Calculations on TiW [Cmmm] with EAM (force field) yield a minimum optical phonon frequency ω_min at the Γ point (imaginary modes negative) of 99.49 cm⁻¹.
Calculations on MoNbN2 [P3m1] with DFT-LDA yield an atomic volume of 12 A^3/atom.
Calculations on rhombohedral NiAg [R-3m] (+1% uniaxial strain parallel to [0001]) with EAM (force field) yield an atomic volume of 15 A^3/atom.
With GGA-PBEsol, we obtain for Fe3Co2 [I4/mmm] (+1.5% biaxial strain in the (001) plane) a cell length a of 2.841 Å, a lattice parameter c of 13.81 Å, a ρ of 8.504 g/cc, an average nearest-neighbor distance of 2.435 Å, a distance from cobalt to the closest atom in its first coordination shell of 2.434 Å and a maximum distance from Co to its first-shell neighbors of 2.436 Å.
With rev-vdW-DF2, we obtain for 1T-platinum ditelluride (+1% uniaxial strain parallel to [0001]) an atomic volume of 25 A^3/atom. When unstrained PtTe2 (P-3m1) is measured, the volume is 24.43 Å³/atom (diffraction).
Calculations on tetragonal KMgAs [P4/nmm] (under biaxial strain of +3% in the (100) plane, other dimensions fixed) with PW91 yield an E_strained − E_unstrained of 9.561 meV per atom and a mean biaxial stress (tension positive) of 1.647 GPa.
Calculations on monoclinic CuAlCl2Br2 [Cm] with PBEsol0 yield a theoretical Eg^dir of 3.880 eV. Measurements on CuAlCl2Br2 (alloy, P-42c) find an optical gap of 4.39 eV (diffuse reflectance onset).
Calculations on rhombohedral MnZn3 [R-3m] with GGA-PBE (remark: not the ground state) yield a ρ of 7.331 g/cc, an average nearest-neighbor distance of 2.666 Å, a cell length a of 2.714 Å, a lattice parameter c of 26.75 Å and a minimum distance from Zn to any other atom of 2.650 Å.
Calculations on trigonal InAl5N5P [P3m1] with PET-OMAD-S (machine-learned potential) yield a heat of formation of -1.1 eV atom⁻¹.
With GGA-PBE, we obtain for rhombohedral Al3NO3 [R-3m] (+1% uniaxial strain parallel to [0001]) an E_strained − E_unstrained of 1.269 meV per atom and a uniaxial stress (tension positive) of 4.367 GPa.
With GGA-PBE, we obtain for an ultrathin sheet of MoSSe (uniaxial strain of +2% in the sheet plane, transverse to the shortest primitive vector, no Poisson relaxation) (remark: doubtful) an E_vac − E_VBM of 5.9 eV.
With RPBE, we obtain for hexagonal PbGe3 [P63mc] (same cell size and shape as SnGe3) a theoretical VBM–CBM gap of 0.0 eV.
With RPBE, we obtain for SiO2 [P6222] a theoretical Eg^dir of 5.923 eV. Experimentally, SiO2 (P42/mnm) has an optical gap of 8.75 eV (single crystal, 290 K, optical absorption threshold).
Calculations on monoclinic SnPtS4 [P2/m] (+1% equibiaxial strain in (100)) with mBJ yield a theoretical Eg^dir of 1.433 eV.
Calculations on orthorhombic Th3Tl5 [Cmcm] (+1% equibiaxial strain in (001)) with MACE-MPA-0 (machine-learned potential) yield an atomic volume of 29 A^3/atom.
With GLLB-SC, we obtain for rhombohedral Pb2HfTiO6 [R3m] an electron band mass of 1.45 m_0.